Computed values

Crystal  Space group  System  expt.  Functional  Remark  Maximum zone-center phonon frequency (no LO-TO splitting) [cm⁻¹]
SnGe2Si3N8  No. 6  under an applied pressure of 10 GPa  -  DFT (PBEsol)  without LO-TO splitting  1026
Ba2ZrSnO6  No. 123  (001) in-plane biaxial strain of +0.5%  -  PET-OMat-S+D3(BJ) (machine-learned potential)  without LO-TO splitting  698
MgV2O6  No. 12  under an applied pressure of 8 GPa  MgV2O6 (C2/m) at ambient pressure: highest zone-centre phonon 925 cm⁻¹ (powder, Raman)  DFT (PBEsol)  without LO-TO splitting  935
InAl3PAs3  No. 8  -  -  DFT (PBEsol)  without LO-TO splitting  410
HfZr3S8  P-4m2  -  -  SevenNet-0 (machine-learned potential)  without LO-TO splitting  317
SnGeO4  Cmmm  +2% biaxial strain in the (001) plane  -  rigid-ion Morse (force field)  without LO-TO splitting  872
alpha-Ti  No. 194  -  -  DFT (r2SCAN)  without LO-TO splitting  171
RuCoPtSi6  No. 44  -  -  PET-OMat-S (machine-learned potential)  without LO-TO splitting  430
SrMgS2  No. 123  -  -  AM05  without LO-TO splitting  300
ScTeCl  -  freestanding sheet  -  DFT (r2SCAN)  without LO-TO splitting  451
WSnS4  No. 187  -  -  rev-vdW-DF2  without LO-TO splitting  397
HgS  P63mc  -  HgS (cinnabar, P3121): highest zone-centre phonon 347.6 cm⁻¹ (powder, Raman spectroscopy)  DFT (r2SCAN)  without LO-TO splitting  282
P  -  freestanding sheet  -  vdW-DF-C09  without LO-TO splitting  463
CaF2-type CoSi2  -  -  -  DFT-LDA  without LO-TO splitting  349
HfPtS4  P-4m2  -  -  SevenNet-0 (machine-learned potential)  without LO-TO splitting  333
KSc3VP4  No. 215  -  -  PET-OMat-S (machine-learned potential)  without LO-TO splitting  377
PtInAl  F-43m  +3.6% biaxial strain in the (001) plane  -  PET-OMat-S (machine-learned potential)  without LO-TO splitting  226
B2 NiZn  -  -  -  DFT (PBEsol)  without LO-TO splitting  252
B2 ZrCo  -  -  -  DFT (PBE)  without LO-TO splitting  184
MoS2  -  freestanding sheet, -1.2% in-plane biaxial strain  -  non-SCC DFTB+LJ (tight binding)  without LO-TO splitting  737
LiRh  No. 187  biaxially strained by -3% in the (0001) plane, cell otherwise fixed  -  SevenNet-l3i5 (machine-learned potential)  without LO-TO splitting  388
Fe2CoNi  No. 123  -  -  DFT (PBEsol)  without LO-TO splitting  262
Ga2SeTe2  -  freestanding sheet, using the Sb2SeTe2 cell parameters  -  DFT (PBEsol)  without LO-TO splitting  175
rhombohedral Ba2BiTaO6  -  biaxially strained by +1.6% in the (0001) plane, cell otherwise fixed  -  DFT (PBEsol)  without LO-TO splitting  731
In2GaP3  I-4m2  on the lattice of In2GaAs3  -  MACE-MPA-0 (machine-learned potential)  without LO-TO splitting  300
cubic GeTiO3  -  -  -  DFT (PBE)  without LO-TO splitting  543
Au2IBr  No. 109  -  -  r²SCAN+D3(BJ)-ATM  without LO-TO splitting  222
Cd4S2SeTe  No. 156  -  -  Stillinger-Weber (force field)  without LO-TO splitting  356
YScSi2O7  No. 5  -  -  DFT (r2SCAN)  without LO-TO splitting  1067
CdMnS2  No. 156  using the CdMnSe2 cell parameters  -  DFT (PBE)  without LO-TO splitting  236
KBaI3  No. 62  -  -  PET-OMat-S+D3(BJ) (machine-learned potential)  without LO-TO splitting  125
zinc-blende HgSe  F-43m  +2.4% biaxial strain in the (111) plane, other dimensions held  unstrained HgSe (F-43m): highest zone-centre phonon 133 cm⁻¹ (90 K, Raman scattering)  MACE-MPA-0 (machine-learned potential)  without LO-TO splitting  98